Simulation summary

When MnAlO3 (space group No. 2) is calculated with DFT-PBE, the computed maximum bandgap in the neighbourhood of the Fermi energy is 1.327 eV and the computed energy separation between the highest filled and lowest empty states is 1.327 eV.
When a titanium atom occupying a bismuth lattice site (TiBi) (site 1 of 3) in Bi3SbSe3Te3 (space group No. 1) (1 out of 9) is calculated with B3LYP, the computed maximum bandgap in the neighbourhood of the Fermi energy is 1.407 eV, the computed energy separation between the highest filled and lowest empty states is 1.407 eV, the total spin magnetic moment of the cell is 1 μB and the max. atomic spin moment ms is 0.857 μB.
We ran HSEsol on a two-dimensional crystal of tungsten ditelluride (WTe2) and found that its computed maximum bandgap in the neighbourhood of the Fermi energy is 1.529 eV and its computed energy separation between the highest filled and lowest empty states is 1.529 eV.
When a neutral germanium antisite on the silicon site (GeSi) in ordered Si0.5Ge0.5 (space group No. 194) (32-site supercell) is calculated with HSE06@PBE, the computed maximum bandgap in the neighbourhood of the Fermi energy is 0.914 eV and the computed energy separation between the highest filled and lowest empty states is 0.914 eV. Experimentally, Si0.5Ge0.5 (alloy, amorphous) has an optical gap of 1.43 eV (film, hydrogenated a-Si,Ge:H, about 50 at.% Ge, magnetron sputtered, Tauc plot).
We ran vdW-DF2 on a neutral tin vacancy defect (VSn) in ordered Sn0.2Si0.8C (space group No. 160) (40-site supercell) (remark: doubtful: the moment doesn't fit the electron count, so bands are partly filled on this k-mesh) and found that its computed maximum bandgap in the neighbourhood of the Fermi energy is 0.764 eV and its computed energy separation between the highest filled and lowest empty states is 0.000 eV.
When schiavinatoite (BNbO4) is calculated with PBE0, the computed maximum bandgap in the neighbourhood of the Fermi energy is 5.064 eV and the computed energy separation between the highest filled and lowest empty states is 5.064 eV.
When an oxygen atom occupying a fluorine lattice site (O_F) in rutile-type vanadium(II) fluoride (biaxial ε∥ = +0.5% on (001), doping level 1/16) is calculated with PW91, the computed maximum bandgap in the neighbourhood of the Fermi energy is 0.447 eV and the computed energy separation between the highest filled and lowest empty states is 0.447 eV.
We ran PBE0 on a neutral Sb-on-Al antisite (next to 4 As) in Al5P2As2Sb (space group Imm2) (30-atom cell) (remark: doubtful) and found that its computed maximum bandgap in the neighbourhood of the Fermi energy is 1.044 eV and its computed energy separation between the highest filled and lowest empty states is 1.044 eV.
We ran DFT-PBE on a neutral gallium antisite on the indium site (GaIn) (site 1 of 2) in ordered InAl0.5Ga0.5S3 (space group No. 146) (30-site supercell) and found that its computed maximum bandgap in the neighbourhood of the Fermi energy is 0.600 eV and its computed energy separation between the highest filled and lowest empty states is 0.600 eV.
When a sulfur atom occupying a nitrogen lattice site (SN) (next to 4 Si) in ordered Ge0.5Si2.5N4 (space group No. 166) (1 out of 16) is calculated with GFN1-xTB (tight binding), the computed maximum bandgap in the neighbourhood of the Fermi energy is 0.625 eV and the computed energy separation between the highest filled and lowest empty states is 0.000 eV.
We ran HSEsol on neutral oxygen in an interstitial position (O_i) in ordered Sc0.8In0.2N (space group No. 166) (30-site supercell) and found that its computed maximum bandgap in the neighbourhood of the Fermi energy is 1.776 eV and its computed energy separation between the highest filled and lowest empty states is 1.776 eV.
When CdZnTe2 (space group R3m) is calculated with SCAN, the computed maximum bandgap in the neighbourhood of the Fermi energy is 1.002 eV and the computed energy separation between the highest filled and lowest empty states is 1.002 eV.
When a neutral Na interstitial in rock-salt NaF (space group Fm-3m) (32-atom cell) is calculated with AM05, the computed maximum bandgap in the neighbourhood of the Fermi energy is 6.087 eV and the computed energy separation between the highest filled and lowest empty states is 0.000 eV. Experiment gives undoped NaF (Fm-3m) a band gap of 11.9 eV.
We ran DFT (LDA) on Al substituting for Zn (site 2 of 3) in MgZn3O4 (space group Pm) (16.7% Al) and found that its computed maximum bandgap in the neighbourhood of the Fermi energy is 1.252 eV and its computed energy separation between the highest filled and lowest empty states is 0.000 eV. As measured, MgZn3O4 (alloy, P63mc) has a band gap of 3.83 eV (film, optical absorption).
We ran DFT-r2SCAN on the neutral germanium self-interstitial (Ge_i) in ordered Ge0.125Si0.875 (space group No. 215) (32-site supercell) and found that its computed maximum bandgap in the neighbourhood of the Fermi energy is 0.601 eV and its computed energy separation between the highest filled and lowest empty states is 0.000 eV.
We ran GLLB-SC on 4H-zinc sulfide (space group No. 186) and found that its computed maximum bandgap in the neighbourhood of the Fermi energy is 3.993 eV and its computed energy separation between the highest filled and lowest empty states is 3.993 eV. Experiment gives it a band gap of 3.85 eV (4H).
When ordered YTa0.5Nb0.5O4 (space group No. 5) is calculated with PBE0@PBE, the computed maximum bandgap in the neighbourhood of the Fermi energy is 6.365 eV and the computed energy separation between the highest filled and lowest empty states is 6.365 eV.
When ordered LaGa0.5Al0.5O3 (space group No. 87) is calculated with DFT-PBEsol, the computed maximum bandgap in the neighbourhood of the Fermi energy is 3.461 eV and the computed energy separation between the highest filled and lowest empty states is 3.461 eV.
We ran HSEsol on β-tin nitride (space group No. 176) and found that its computed maximum bandgap in the neighbourhood of the Fermi energy is 1.034 eV and its computed energy separation between the highest filled and lowest empty states is 1.034 eV. As measured, Sn3N4 (Fd-3m) has a band gap of 1.6 eV (powder, soft X-ray absorption and emission spectroscopy).
When Bi2GaAlO6 (space group R3) is calculated with DFT-r2SCAN, the computed maximum bandgap in the neighbourhood of the Fermi energy is 3.526 eV and the computed energy separation between the highest filled and lowest empty states is 3.526 eV.
We ran DFT-r2SCAN on a neutral In vacancy in a sheet of InGaS2 (36-atom cell) and found that its computed maximum bandgap in the neighbourhood of the Fermi energy is 1.774 eV and its computed energy separation between the highest filled and lowest empty states is 0.139 eV.
When neutral hydrogen in an interstitial position (H_i) in ordered W0.5Mo0.5Se2 (space group No. 187) (24-site supercell) is calculated with DFT (LDA), the computed maximum bandgap in the neighbourhood of the Fermi energy is 0.532 eV and the computed energy separation between the highest filled and lowest empty states is 0.000 eV. Experiment gives W0.5Mo0.5Se2 (monolayer, P63/mmc) an optical gap of 1.63 eV (monolayer, 12 K, photoluminescence).
When a phosphorus atom occupying a selenium lattice site (PSe) (site 4 of 4) in MnZn5Se6 (space group No. 25) (1 out of 12) is calculated with DFT-HSE06, the computed maximum bandgap in the neighbourhood of the Fermi energy is 0.977 eV, the computed energy separation between the highest filled and lowest empty states is 0.000 eV, the total spin magnetic moment of the cell is 9 μB and the max. atomic spin moment ms is 4.322 μB.
We ran HSEsol on ordered Hf0.5Ti0.5SnS4 (space group No. 156) and found that its computed maximum bandgap in the neighbourhood of the Fermi energy is 1.085 eV and its computed energy separation between the highest filled and lowest empty states is 1.085 eV.
When MgCdZnTe3 (space group No. 186) is calculated with HSE06@PBE, the computed maximum bandgap in the neighbourhood of the Fermi energy is 1.806 eV and the computed energy separation between the highest filled and lowest empty states is 1.806 eV.
When Ti substituting for Al in BaAlSiH (space group P3m1) (under +0.5% of biaxial strain in the (0001) plane (on the ordered crystal's own axes), 1 in 9) is calculated with WC, the computed maximum bandgap in the neighbourhood of the Fermi energy is 0.668 eV and the computed energy separation between the highest filled and lowest empty states is 0.000 eV.
When MgZn2O3 (space group No. 8) is calculated with DFT-PBEsol, the computed maximum bandgap in the neighbourhood of the Fermi energy is 1.377 eV and the computed energy separation between the highest filled and lowest empty states is 1.377 eV. When MgZn2O3 (alloy, P63mc) is measured, the band gap is 3.99 eV (film, optical transmission).
When ordered AlAs0.5P0.25Sb0.25 (space group No. 6) is calculated with LAK, the computed maximum bandgap in the neighbourhood of the Fermi energy is 1.371 eV and the computed energy separation between the highest filled and lowest empty states is 1.371 eV.
We ran DFT (LDA) on CaF2 (space group Fm-3m) and found that its computed maximum bandgap in the neighbourhood of the Fermi energy is 7.358 eV and its computed energy separation between the highest filled and lowest empty states is 7.358 eV. In the lab, CaF2 (Fm-3m) shows a band gap of 11.92 eV.
We ran DFT (LDA) on ordered Sn0.5Ge1.5SiN4 (space group No. 6) and found that its computed maximum bandgap in the neighbourhood of the Fermi energy is 2.099 eV and its computed energy separation between the highest filled and lowest empty states is 2.099 eV.
We ran r2SCAN+rVV10 on Hg substituting for Sb in ScGe2SbTe5 (space group P3m1) (1 in 4) and found that its computed maximum bandgap in the neighbourhood of the Fermi energy is 0.513 eV and its computed energy separation between the highest filled and lowest empty states is 0.000 eV.
When Te substituting for P (site 1 of 2) in GaAl4P2Sb3 (space group Cm) (1 in 6) is calculated with DFT-PBEsol, the computed maximum bandgap in the neighbourhood of the Fermi energy is 0.209 eV and the computed energy separation between the highest filled and lowest empty states is 0.000 eV.